Calculated properties

Formula & Space group & System & measured & Method & Result \\
\hline
ferroelectric NbLiO3 & - & pressure: 4 GPa & NbLiO3 (R3c) at ambient pressure: shear modulus 68 GPa, Young's modulus 170 GPa, C11 203 GPa (single crystal, constant field), C13 75 GPa (single crystal); NbLiO3 (trigonal, R3c) at ambient pressure: C12 53 GPa (single crystal, 298 K) & PBEsol & Voigt–Reuss–Hill shear modulus 73.68 GPa; Young's modulus (Voigt–Reuss–Hill average) 187.1 GPa; stiffness matrix element C11 228.1 GPa; stiffness matrix element C12 77.93 GPa; stiffness matrix element C13 88.37 GPa \\
L12 Pd3Ti & - & - & - & PBEsol & electrical resistivity at 300 K 12 μΩ·cm \\
rock-salt PbSe & Fm-3m & +4.5% [001] uniaxial strain & - & LDA & energy relative to the unstrained structure 21.17 meV/atom; uniaxial stress (tension positive) 5.085 GPa \\
CsCl-type AuLu & - & biaxially strained by +3% in the (001) plane & unstrained AuLu (Pm-3m): volume 21.35 Å³/atom (diffraction) & PBE+D3(BJ) & volume 22 Å³ per atom \\